r²SCAN predicts that the lanthanum yttrium magnesium oxide LaYMgO4 (P21/c, #14) has a magnetic moment of 0.0 μB per atom. r²SCAN predicts that the cobalt boride Co3B2 (Cmmm, #65) has a magnetic moment of 0.7 μB per atom. HSE gives the bismuth iridium oxide Bi6IrO12 (R-3, #148) (remark: the magnetic order is undecided) a magnetic moment of 0.0 μB per atom. r²SCAN predicts that the (2 1 0) surface of MnCaSrGeO6 (Pc, #7) has a surface formation energy of 1.2 J m⁻². r²SCAN predicts that the cobalt palladium sulfide CoPd3S (R-3c, #167) has a magnetic moment of 0.0 μB per atom. r²SCAN predicts that the zinc indium nitride Zn3InN3 (P42/nmc, #137) (non-spin-polarized) has a mean atomic volume of 13 Å³ per atom. r²SCAN gives the Mo-Co-Pt compound MoCo2Pt (I-4m2, #119) a mean atomic volume of 13 Å³ per atom. r²SCAN predicts that Mo2SiO5 (R32, #155) has a mean atomic volume of 12 Å³ per atom. derived from r²SCAN and from AFQMC on cohesion (with the RPA's size correction) gives the beryllium tungsten nitride Be3WN4 (I-42m, #121) a cohesive energy per unit volume (AFQMC) of 0.648 eV/Å³. r²SCAN+rVV10 gives HfGe4Bi5 (P2/m, #10) a magnetic moment of 0.0 μB per atom. r²SCAN gives Sr2Sc2Te5 (Immm) a magnetic moment of 0.0 μB per atom. r²SCAN predicts that the thorium iron ruthenium boride ThFeRu2B2 (P-6m2, #187) has a mass density of 9.15 g/cm3, a ΔE vs. competing phases of 659 meV per atom, a cohesive energy per atom of 5.81 eV/atom and an electronic density of states at the Fermi level N(EF) of 0.65 per eV per atom. r²SCAN predicts that K2Se2O7 (P1, #1) has a theoretical band gap of 4.1 eV. r²SCAN predicts that the barium gadolinium oxide BaGdO (P4/nmm, #129) has a mean atomic volume of 35 Å³ per atom. r²SCAN+rVV10 gives the iron gallium sulfide FeGa2S5 (Pnnm, #58) a mean atomic volume of 21 Å³ per atom. r²SCAN gives the Sc-W compound Sc2W (P4/nmm, #129) a mass density of 6.92 g/cm3, a ΔE vs. competing phases of 69 meV per atom, a cohesive energy per atom of 5.27 eV/atom and an electronic density of states at the Fermi level N(EF) of 0.75 per eV per atom. r²SCAN gives the lanthanum titanium gold oxide La2TiAu4O2 (I4/mmm, #139) a formation energy per atom of -1.7 eV/atom. the RPA on two polymorphs (on r²SCAN's orbitals) predicts that the sodium iron oxide NaFeO3 (Cmcm, #63) has a ΔE_RPA (this structure minus the other) of 72 meV per atom. r²SCAN+rVV10 gives BiScSe3 (Pnma) a mean atomic volume of 27 Å³ per atom. r²SCAN+rVV10 predicts that La2PtSe4 (P21/c) has a formation energy per atom of -1.8 eV/atom. r²SCAN predicts that the lutetium indium carbide Lu3InC (Cmcm, #63) has a magnetic moment of 0.2 μB per atom. r²SCAN predicts that the iron indium oxide FeInO3 (C2/m, #12) has a mean atomic volume of 13 Å³ per atom. Measurements on FeInO3 (P63/mmc) find a volume of 11.67 Å³/atom (296 K, diffraction). DD-r²SCANH with spin-orbit coupling predicts that zinc thioaluminate (Cmc21, #36) has an energy by which the lowest direct gap exceeds the band gap with the DD-r2SCANH functional of 0.34 eV. r²SCAN+rVV10 gives CuGaP (Pmm2) a mass density of 5.35 g/cm3, a ΔE vs. competing phases of 37 meV per atom, a cohesive energy per atom of 3.88 eV/atom and an electronic density of states at the Fermi level N(EF) of 0.11 per eV per atom.